DFT results

a learned potential, harmonic, on a structure that the potential relaxed and DFT didn't run on Ba3V2O8 (R-3m) finished: wavenumber of the lowest-lying q = 0 optical phonon computed with an ML potential (negative for an unstable mode) = 39 cm^-1, MLIP highest zone-center phonon frequency without the non-analytical correction = 871 cm^-1, lowest phonon frequency at cell-doubling wavevectors from a machine-learning potential (negative if imaginary) = 24 cm^-1, MLIP minimum phonon frequency ω_min (negative if imaginary, otherwise 0) = 0 cm^-1, maximum phonon frequency (machine-learning potential) = 950 cm^-1, ⟨ω_ph⟩ (ML potential) = 334 cm^-1
a learned potential, harmonic, on a structure that the potential relaxed and DFT didn't run on Ca23ZnZr4O32 (Amm2, No. 38), element: Zn finished: wavenumber of the lowest-lying q = 0 optical phonon computed with an ML potential (negative for an unstable mode) = 64 cm^-1, MLIP highest zone-center phonon frequency without the non-analytical correction = 626 cm^-1, lowest phonon frequency at cell-doubling wavevectors from a machine-learning potential (negative if imaginary) = 52 cm^-1, MLIP minimum phonon frequency ω_min (negative if imaginary, otherwise 0) = 0 cm^-1, maximum phonon frequency (machine-learning potential) = 656 cm^-1, ⟨ω_ph⟩ (ML potential) = 318 cm^-1
a learned potential, harmonic, on a structure that the potential relaxed and DFT didn't run on Cu8Sn3GeS12 (P1) finished: wavenumber of the lowest-lying q = 0 optical phonon computed with an ML potential (negative for an unstable mode) = 44 cm^-1, MLIP highest zone-center phonon frequency without the non-analytical correction = 409 cm^-1, lowest phonon frequency at cell-doubling wavevectors from a machine-learning potential (negative if imaginary) = 28 cm^-1, MLIP minimum phonon frequency ω_min (negative if imaginary, otherwise 0) = 0 cm^-1, maximum phonon frequency (machine-learning potential) = 419 cm^-1, ⟨ω_ph⟩ (ML potential) = 201 cm^-1
a learned potential, harmonic, on a structure that the potential relaxed and DFT didn't run on MnSi15N32 (R-3, No. 148), element: Mn finished: wavenumber of the lowest-lying q = 0 optical phonon computed with an ML potential (negative for an unstable mode) = 314 cm^-1, MLIP highest zone-center phonon frequency without the non-analytical correction = 1041 cm^-1, lowest phonon frequency at cell-doubling wavevectors from a machine-learning potential (negative if imaginary) = 216 cm^-1, MLIP minimum phonon frequency ω_min (negative if imaginary, otherwise 0) = 0 cm^-1, maximum phonon frequency (machine-learning potential) = 1043 cm^-1, ⟨ω_ph⟩ (ML potential) = 671 cm^-1
a learned potential, harmonic, on a structure that the potential relaxed and DFT didn't run on SnSeS (P21/c) finished: wavenumber of the lowest-lying q = 0 optical phonon computed with an ML potential (negative for an unstable mode) = 40 cm^-1, MLIP highest zone-center phonon frequency without the non-analytical correction = 377 cm^-1, lowest phonon frequency at cell-doubling wavevectors from a machine-learning potential (negative if imaginary) = 22 cm^-1, MLIP minimum phonon frequency ω_min (negative if imaginary, otherwise 0) = 0 cm^-1, maximum phonon frequency (machine-learning potential) = 378 cm^-1, ⟨ω_ph⟩ (ML potential) = 172 cm^-1
a learned potential, harmonic, on a structure that the potential relaxed and DFT didn't run on WP2O7 (Pa-3) finished: wavenumber of the lowest-lying q = 0 optical phonon computed with an ML potential (negative for an unstable mode) = -116 cm^-1, MLIP highest zone-center phonon frequency without the non-analytical correction = 1233 cm^-1, lowest phonon frequency at cell-doubling wavevectors from a machine-learning potential (negative if imaginary) = -122 cm^-1, MLIP minimum phonon frequency ω_min (negative if imaginary, otherwise 0) = -122 cm^-1, maximum phonon frequency (machine-learning potential) = 1233 cm^-1
a learned potential, harmonic, on a structure that the potential relaxed and DFT didn't run on Mg8FeAl15O32 (R-3m, No. 166) finished: wavenumber of the lowest-lying q = 0 optical phonon computed with an ML potential (negative for an unstable mode) = 174 cm^-1, MLIP highest zone-center phonon frequency without the non-analytical correction = 806 cm^-1, lowest phonon frequency at cell-doubling wavevectors from a machine-learning potential (negative if imaginary) = 120 cm^-1, MLIP minimum phonon frequency ω_min (negative if imaginary, otherwise 0) = 0 cm^-1, maximum phonon frequency (machine-learning potential) = 849 cm^-1, ⟨ω_ph⟩ (ML potential) = 476 cm^-1
a learned potential, harmonic, on a structure that the potential relaxed and DFT didn't run on LuBiO3 (R3c) finished: wavenumber of the lowest-lying q = 0 optical phonon computed with an ML potential (negative for an unstable mode) = 73 cm^-1, MLIP highest zone-center phonon frequency without the non-analytical correction = 654 cm^-1, lowest phonon frequency at cell-doubling wavevectors from a machine-learning potential (negative if imaginary) = 44 cm^-1, MLIP minimum phonon frequency ω_min (negative if imaginary, otherwise 0) = 0 cm^-1, maximum phonon frequency (machine-learning potential) = 654 cm^-1, ⟨ω_ph⟩ (ML potential) = 281 cm^-1
a learned potential, harmonic, on a structure that the potential relaxed and DFT didn't run on ScZr2Bi (Cmcm, No. 63) finished: wavenumber of the lowest-lying q = 0 optical phonon computed with an ML potential (negative for an unstable mode) = 50 cm^-1, MLIP highest zone-center phonon frequency without the non-analytical correction = 221 cm^-1, lowest phonon frequency at cell-doubling wavevectors from a machine-learning potential (negative if imaginary) = 25 cm^-1, MLIP minimum phonon frequency ω_min (negative if imaginary, otherwise 0) = 0 cm^-1, maximum phonon frequency (machine-learning potential) = 221 cm^-1, ⟨ω_ph⟩ (ML potential) = 137 cm^-1
a learned potential, harmonic, on a structure that the potential relaxed and DFT didn't run on Ca2In2S5 (P-3m1, No. 164) finished: wavenumber of the lowest-lying q = 0 optical phonon computed with an ML potential (negative for an unstable mode) = 32 cm^-1, MLIP highest zone-center phonon frequency without the non-analytical correction = 434 cm^-1, lowest phonon frequency at cell-doubling wavevectors from a machine-learning potential (negative if imaginary) = 19 cm^-1, MLIP minimum phonon frequency ω_min (negative if imaginary, otherwise 0) = 0 cm^-1, maximum phonon frequency (machine-learning potential) = 434 cm^-1, ⟨ω_ph⟩ (ML potential) = 204 cm^-1
a learned potential, harmonic, on a structure that the potential relaxed and DFT didn't run on Sr4Mg4Co3Sn(PO4)8 (P1, No. 1) finished: wavenumber of the lowest-lying q = 0 optical phonon computed with an ML potential (negative for an unstable mode) = 54 cm^-1, MLIP highest zone-center phonon frequency without the non-analytical correction = 1179 cm^-1, lowest phonon frequency at cell-doubling wavevectors from a machine-learning potential (negative if imaginary) = 38 cm^-1, MLIP minimum phonon frequency ω_min (negative if imaginary, otherwise 0) = 0 cm^-1, maximum phonon frequency (machine-learning potential) = 1186 cm^-1, ⟨ω_ph⟩ (ML potential) = 461 cm^-1
a learned potential, harmonic, on a structure that the potential relaxed and DFT didn't run on Sc2SiO5 (scandium oxyorthosilicate) (C2/c, No. 15) finished: wavenumber of the lowest-lying q = 0 optical phonon computed with an ML potential (negative for an unstable mode) = 124 cm^-1, MLIP highest zone-center phonon frequency without the non-analytical correction = 1010 cm^-1, lowest phonon frequency at cell-doubling wavevectors from a machine-learning potential (negative if imaginary) = 71 cm^-1, MLIP minimum phonon frequency ω_min (negative if imaginary, otherwise 0) = 0 cm^-1, maximum phonon frequency (machine-learning potential) = 1084 cm^-1, ⟨ω_ph⟩ (ML potential) = 461 cm^-1
a learned potential, harmonic, on a structure that the potential relaxed and DFT didn't run on Sc3Al5O12 (Ia-3d, No. 230), element: Sc finished: wavenumber of the lowest-lying q = 0 optical phonon computed with an ML potential (negative for an unstable mode) = 142 cm^-1, MLIP highest zone-center phonon frequency without the non-analytical correction = 941 cm^-1, lowest phonon frequency at cell-doubling wavevectors from a machine-learning potential (negative if imaginary) = 138 cm^-1, MLIP minimum phonon frequency ω_min (negative if imaginary, otherwise 0) = 0 cm^-1, maximum phonon frequency (machine-learning potential) = 941 cm^-1, ⟨ω_ph⟩ (ML potential) = 461 cm^-1
a learned potential, harmonic, on a structure that the potential relaxed and DFT didn't run on La2Si3O9 (P63/m, No. 176) finished: wavenumber of the lowest-lying q = 0 optical phonon computed with an ML potential (negative for an unstable mode) = 72 cm^-1, MLIP highest zone-center phonon frequency without the non-analytical correction = 1093 cm^-1, lowest phonon frequency at cell-doubling wavevectors from a machine-learning potential (negative if imaginary) = 44 cm^-1, MLIP minimum phonon frequency ω_min (negative if imaginary, otherwise 0) = 0 cm^-1, maximum phonon frequency (machine-learning potential) = 1103 cm^-1, ⟨ω_ph⟩ (ML potential) = 466 cm^-1
a learned potential, harmonic, on a structure that the potential relaxed and DFT didn't run on La4YTe7 (C2/m, No. 12) finished: wavenumber of the lowest-lying q = 0 optical phonon computed with an ML potential (negative for an unstable mode) = 8 cm^-1, MLIP highest zone-center phonon frequency without the non-analytical correction = 183 cm^-1, lowest phonon frequency at cell-doubling wavevectors from a machine-learning potential (negative if imaginary) = -9 cm^-1, MLIP minimum phonon frequency ω_min (negative if imaginary, otherwise 0) = -9 cm^-1, maximum phonon frequency (machine-learning potential) = 187 cm^-1
a learned potential, harmonic, on a structure that the potential relaxed and DFT didn't run on HgCd2Se2S (Cmc21, No. 36) finished: wavenumber of the lowest-lying q = 0 optical phonon computed with an ML potential (negative for an unstable mode) = 28 cm^-1, MLIP highest zone-center phonon frequency without the non-analytical correction = 285 cm^-1, lowest phonon frequency at cell-doubling wavevectors from a machine-learning potential (negative if imaginary) = 23 cm^-1, MLIP minimum phonon frequency ω_min (negative if imaginary, otherwise 0) = 0 cm^-1, maximum phonon frequency (machine-learning potential) = 300 cm^-1, ⟨ω_ph⟩ (ML potential) = 139 cm^-1
a learned potential, harmonic, on a structure that the potential relaxed and DFT didn't run on La2W19O57 (P-1) finished: wavenumber of the lowest-lying q = 0 optical phonon computed with an ML potential (negative for an unstable mode) = -12 cm^-1, MLIP highest zone-center phonon frequency without the non-analytical correction = 1008 cm^-1, lowest phonon frequency at cell-doubling wavevectors from a machine-learning potential (negative if imaginary) = -55 cm^-1, MLIP minimum phonon frequency ω_min (negative if imaginary, otherwise 0) = -55 cm^-1, maximum phonon frequency (machine-learning potential) = 1041 cm^-1
a learned potential, harmonic, on a structure that the potential relaxed and DFT didn't run on 8H-silicon carbide finished: wavenumber of the lowest-lying q = 0 optical phonon computed with an ML potential (negative for an unstable mode) = 115 cm^-1, MLIP highest zone-center phonon frequency without the non-analytical correction = 978 cm^-1, lowest phonon frequency at cell-doubling wavevectors from a machine-learning potential (negative if imaginary) = 60 cm^-1, MLIP minimum phonon frequency ω_min (negative if imaginary, otherwise 0) = 0 cm^-1, maximum phonon frequency (machine-learning potential) = 979 cm^-1, ⟨ω_ph⟩ (ML potential) = 609 cm^-1; vs experiment: SiC (3C (zinc blende), F-43m): highest zone-centre phonon = 797.5 cm⁻¹ (292 K, FTIR reflectance)
a learned potential, harmonic, on a structure that the potential relaxed and DFT didn't run on Zn3W2O9 (P21/m) finished: wavenumber of the lowest-lying q = 0 optical phonon computed with an ML potential (negative for an unstable mode) = 59 cm^-1, MLIP highest zone-center phonon frequency without the non-analytical correction = 1017 cm^-1, lowest phonon frequency at cell-doubling wavevectors from a machine-learning potential (negative if imaginary) = 18 cm^-1, MLIP minimum phonon frequency ω_min (negative if imaginary, otherwise 0) = 0 cm^-1, maximum phonon frequency (machine-learning potential) = 1036 cm^-1, ⟨ω_ph⟩ (ML potential) = 359 cm^-1
a learned potential, harmonic, on a structure that the potential relaxed and DFT didn't run on Ba6Hf5S16 (I4/mmm, No. 139) finished: wavenumber of the lowest-lying q = 0 optical phonon computed with an ML potential (negative for an unstable mode) = 22 cm^-1, MLIP highest zone-center phonon frequency without the non-analytical correction = 434 cm^-1, lowest phonon frequency at cell-doubling wavevectors from a machine-learning potential (negative if imaginary) = -96 cm^-1, MLIP minimum phonon frequency ω_min (negative if imaginary, otherwise 0) = -96 cm^-1, maximum phonon frequency (machine-learning potential) = 480 cm^-1
a learned potential, harmonic, on a structure that the potential relaxed and DFT didn't run on (H3O)4HfRuF12 (P-1, No. 2) finished: wavenumber of the lowest-lying q = 0 optical phonon computed with an ML potential (negative for an unstable mode) = 39 cm^-1, MLIP highest zone-center phonon frequency without the non-analytical correction = 3292 cm^-1, lowest phonon frequency at cell-doubling wavevectors from a machine-learning potential (negative if imaginary) = 23 cm^-1, MLIP minimum phonon frequency ω_min (negative if imaginary, otherwise 0) = 0 cm^-1, maximum phonon frequency (machine-learning potential) = 3312 cm^-1, ⟨ω_ph⟩ (ML potential) = 872 cm^-1
a learned potential, harmonic, on a structure that the potential relaxed and DFT didn't run on Zr3TiO8 (I-42m, No. 121) finished: wavenumber of the lowest-lying q = 0 optical phonon computed with an ML potential (negative for an unstable mode) = 113 cm^-1, MLIP highest zone-center phonon frequency without the non-analytical correction = 754 cm^-1, lowest phonon frequency at cell-doubling wavevectors from a machine-learning potential (negative if imaginary) = -18 cm^-1, MLIP minimum phonon frequency ω_min (negative if imaginary, otherwise 0) = -33 cm^-1, maximum phonon frequency (machine-learning potential) = 914 cm^-1
a learned potential, harmonic, on a structure that the potential relaxed and DFT didn't run on double perovskite Sr2ZnMoO6 (I4/m, No. 87) finished: wavenumber of the lowest-lying q = 0 optical phonon computed with an ML potential (negative for an unstable mode) = 40 cm^-1, MLIP highest zone-center phonon frequency without the non-analytical correction = 834 cm^-1, lowest phonon frequency at cell-doubling wavevectors from a machine-learning potential (negative if imaginary) = 23 cm^-1, MLIP minimum phonon frequency ω_min (negative if imaginary, otherwise 0) = 0 cm^-1, maximum phonon frequency (machine-learning potential) = 834 cm^-1, ⟨ω_ph⟩ (ML potential) = 314 cm^-1